In the lab, unstrained Fe2O3 (hematite, R-3c) shows an ordered moment of 4.9 μB (for Fe, bulk). With DFT (r2SCAN), we obtain for α-Fe2O3 (R-3c) (+1.12% shear strain between [11-20] and [0001]) a maximum local spin moment of 4.183 Bohr magnetons, a ΔE vs. the undeformed cell of 0.366 meV atom⁻¹ and a shear stress σ_s of 0.918 GPa.

With hybrid DFT (HSE06), we obtain for TiW₂CrN₄ (P-6m2, hexagonal) (remark: doubtful) a maximum local spin moment of 2.267 Bohr magnetons.

Calculations on CoPt₂Pd₅ (I4/mmm, tetragonal) with MS0 yield a maximum local spin moment of 2.265 Bohr magnetons.

Calculations on Pb₄MnSe₂Te₃ (I4mm, tetragonal) with DFT (r2SCAN) (remark: not the ground state) yield a maximum local spin moment of 4.590 Bohr magnetons.

Calculations on nickel carbodiimide (P6₃/mmc, hexagonal) (on the lattice of PbCN2) with PBEsol+SOC yield a maximum local spin moment of 1.416 Bohr magnetons and a maximum magnitude of the site-projected orbital moment of 0.243 Bohr magnetons.

With LC-ωPBE, we obtain for La₃FeO₆ (Cmc2₁, orthorhombic) a maximum local spin moment of 4.047 Bohr magnetons and an optical transition energy (median) of 16.71 eV.

Calculations on Li₂InNiF₈ (Cmmm, orthorhombic) with r2SCAN+rVV10 yield a maximum local spin moment of 0.916 Bohr magnetons.

Calculations on CrPtF₆ (P-31c, trigonal) with DFT (PBEsol) yield a maximum local spin moment of 2.461 Bohr magnetons.

Calculations on La₂MnZnAs₂O₂ (P-4m2, tetragonal) with hybrid DFT (HSE06) yield a maximum local spin moment of 4.151 Bohr magnetons.

Calculations on FeSCl₇ (P1, triclinic) with r2SCAN+D3(BJ) yield a maximum local spin moment of 3.879 Bohr magnetons.

Calculations on Cs₂UI₆ (P-3m1, trigonal) with hybrid DFT (HSE06) yield a maximum local spin moment of 2.082 Bohr magnetons.

With HISS, we obtain for FeRh₂S₄ (P-1, triclinic) (-1% uniaxial strain along [001]) (remark: doubtful: the result may owe much to the strain of another method's geometry) a maximum local spin moment of 1.737 Bohr magnetons.

Calculations on MnGe₂SeTe₂ (Immm, orthorhombic) with hybrid DFT (HSE06) (remark: not the ground state) yield a maximum local spin moment of 4.501 Bohr magnetons.

With WC, we obtain for PbMn₂F₆ (P-31m, trigonal) (on the lattice of PbCo2F6) a maximum local spin moment of 4.554 Bohr magnetons.

Calculations on CuSnGeO5 (C2/c) (on the lattice of CdSnGeO5) with vdW-DF-cx yield a maximum local spin moment of 0.559 Bohr magnetons.

Calculations on GdAg₃Si₂ (Imma, orthorhombic) with PBE+U yield a maximum local spin moment of 6.980 Bohr magnetons.

Calculations on MnZrO₃ (R3c, rhombohedral) with DFT (r2SCAN) yield a maximum local spin moment of 4.465 Bohr magnetons.

With DFT (PBEsol), we obtain for Nb₂CoIrPd₈ (P-4m2, tetragonal) a maximum local spin moment of 1.882 Bohr magnetons.

Calculations on WCr2PtC (P4/mmm) (on the lattice of WCr2PtN) with HSE03 yield a maximum local spin moment of 2.598 Bohr magnetons.

With DFT (PBEsol), we obtain for Cs₂FeBrF₆ (I4/mmm, tetragonal) (spins ferromagnetic) a maximum local spin moment of 4.047 Bohr magnetons.

Calculations on double perovskite Sr₂CrTaO₆ (spins ferromagnetic) with HLE17 yield a maximum local spin moment of 2.903 Bohr magnetons.

As measured, Ba2MoNiO6 (Fm-3m) has an ordered moment of 2.04 μB (for Ni, by neutron diffraction, on a powder). With hybrid DFT (HSE06), we obtain for double perovskite Ba2MoNiO6 (Fm-3m) (remark: not the ground state) a maximum local spin moment of 1.744 Bohr magnetons.

With DFT (r2SCAN), we obtain for MnPd₇ (I4/mmm, tetragonal) a maximum local spin moment of 4.185 Bohr magnetons.

With hybrid DFT (HSE06), we obtain for Li₂Ti₃VO₈ (P4₃32, cubic) (remark: not the ground state) a maximum local spin moment of 2.315 Bohr magnetons.